DFT results

lutetium niobate (space group #13)
functional: DFT-PBEsol
direction-averaged hole mass mh (harmonic mean): 1.666 m_0

triclinic copper metavanadate
functional: DFT (LDA)
net spin moment: 0.06 Bohr magnetons per atom

Mg₂SnSiN₄ (space group #82), antimony dopant on a tin site, on 1 of 4 sublattice sites
functional: DFT-PBE
lattice constant a: 4.749 angstrom
cell length c: 8.934 angstrom
mean distance between the dopant and its 4 nearest neighbours: 2.116 angstrom
relative change in volume per atom: 0.964 %

hexagonal GST124, isolated sheet, 2L
functional: DFT-HSE06
VBM depth below vacuum: 4.75 eV

zincblende zinc telluride, (110) face, t_film = 6.6 Å
functional: PET-OMat-S+D3(BJ) (machine-learned potential)
specific surface energy: 0.47 J/m²
expt.: surface energy = 0.56 J/m² ((110) face, fracture energy, fracture experiments)

tetradymite-type Sb₂SeTe₂ (space group #166), isolated sheet, 3L
functional: DFT-HSE06
calculated direct band gap: 0.447 eV
expt.: bulk Sb2SeTe2 (R-3m): band gap = 0.34 eV (296 K, optical transmission)

hafnium oxide (space group #61), (001) face, t_film = 5.0 Å
functional: HSE06@PBE
VBM depth below vacuum: 8.50 eV

strontium hydride bromide (space group #129), neutral hydrogen vacancy defect, 24-atom supercell, referenced to the pure elements
functional: DFT-r2SCAN
E_f: 1.44 eV

Cu₄SeSO₁₀ (space group #8)
functional: DFT-PBE
ρ_calc: 4.182 g/cm3
⟨dNN⟩: 1.712 angstrom
lattice constant a: 9.594 angstrom
unit-cell edge length b: 6.512 angstrom
cell length c: 8.023 angstrom
∠(a, c) of the conventional cell: 123.7 deg

orthorhombic diiron nitride, (001) face, t_film = 9.5 Å
functional: DFT-PBEsol
remark: doubtful: it includes the strain energy of another functional's geometry
specific surface energy: 2.17 J/m²

face-centered cubic iridium, substitutional iron impurity, on 1 of 27 sublattice sites
functional: DFT-PBE
lattice constant a: 3.863 angstrom
mean distance between the dopant and its 12 nearest neighbours: 2.711 angstrom
relative change in volume per atom: -0.664 %

orthorhombic vanadium pentoxide (space group #59), (010) face, t_film = 17.5 Å
functional: DFT-PBE
VBM depth below vacuum: 6.61 eV

ordered AlSe₀.₅S₀.₅, isolated sheet
functional: DFT-r2SCAN
calculated maximum bandgap in the neighbourhood of the Fermi energy: 2.389 eV
calculated energy of the lowest unoccupied state relative to the highest occupied state: 2.389 eV

In₃GaSe₃S (space group #8)
functional: PET-OMat-S+D3(BJ) (machine-learned potential)
lowest optical phonon frequency at Γ (imaginary shown as negative): 43.32 1/cm

MgMnTi₂O₆ (space group #146), neutral magnesium vacancy defect, 40-atom supercell, referenced to the pure elements
functional: DFT (LDA)
remark: doubtful: it includes the strain energy of another functional's geometry
E_f: 4.65 eV

W₂MoGeSi₅ (space group #42), (010) face, t_film = 13.6 Å
functional: PET-MAD-S 1.6 (machine-learned potential)
specific surface energy: 2.30 J/m²

LaCu2Ni3 (space group P6/mmm)
functional: SCAN
remark: doubtful: it includes the strain energy of another functional's geometry
formation energy from the elements: -0.23 eV per atom
expt.: formation enthalpy = -128.3 kJ/mol (298 K)

ordered W₀.₅Mo₀.₅O₃ (space group #6), isolated sheet, 2L
functional: rev-vdW-DF2
⟨dNN⟩: 1.787 angstrom
out-of-plane distance between the outermost atoms: 13.56 angstrom
average interlayer distance d: 7.208 angstrom

ordered Sn₀.₁₂₅Si₀.₈₇₅ (space group #215), neutral silicon-on-tin antisite defect, in the silicon-rich limit, using a cell of 32 atoms
functional: DFT-r2SCAN
E_f: 0.03 eV

ordered Sc₀.₈In₀.₂N (space group #87), (001) face, t_film = 6.8 Å
functional: rev-vdW-DF2
calculated energy band gap: 1.21 eV

GeAs₅Te₉ (space group #8), middle dopant pair
functional: rVV10
pair interaction energy E_int (negative values indicate attraction): -0.043 eV

ScGaAl₂N₄ (space group #99), (110) face, t_film = 4.3 Å
functional: DFT-r2SCAN
VBM depth below vacuum: 4.32 eV

CuSn₄ (space group #68), (110) face, t_film = 8.3 Å
functional: DFT-PBEsol
electron work function: 4.11 eV

In2SeS (space group R3m)
functional: PBE+D3(BJ)
volume: 27.5 Å³ per atom

CaCuF₄ (space group #140), oxygen dopant on a fluorine site, on 1 of 16 sublattice sites
functional: LDA+U
M_tot per cell: 3 Bohr magnetons
maximum atom-resolved spin moment: 0.841 Bohr magnetons

Cd₃SSeTe (space group #8)
functional: AM05
volume: 29.6 Å³ per atom

monoclinic zinc tungstate
functional: DFT-r2SCAN
lattice constant a: 4.674 angstrom
unit-cell edge length b: 5.725 angstrom
cell length c: 4.913 angstrom
∠(a, c) of the conventional cell: 90.57 deg
expt.: a = 4.698, b = 5.722, c = 4.928 Å (powder XRD, on the paper's own axes)

B₂NP (space group #156)
functional: WC
calculated direct band gap: 0.860 eV

titanium orthosilicate (space group #150), boron dopant on a silicon site, on 1 of 6 sublattice sites
functional: DFT-PBEsol
M_tot per cell: 1 Bohr magnetons
maximum atom-resolved spin moment: 0.223 Bohr magnetons

TiAu₂ (space group #139), zirconium dopant on a titanium site, 20% Zr doping, -0.8% biaxial strain in the (001) plane
functional: DFT-PBE
DOS within ~0.4 eV of EF: 0.591 states/eV per atom
spin polarization around the Fermi energy: 24.86 %
M_tot per cell: 1.753 Bohr magnetons
maximum atom-resolved spin moment: 0.330 Bohr magnetons

PtNiSi₂ (space group #99), (110) face, t_film = 9.2 Å
functional: MACE-MPA-0 (machine-learned potential)
specific surface energy: 0.91 J/m²

alpha-quartz silica (space group #152)
functional: DFT-PBEsol
volume: 12.9 Å³ per atom
expt.: volume = 12.54 Å³/atom (diffraction)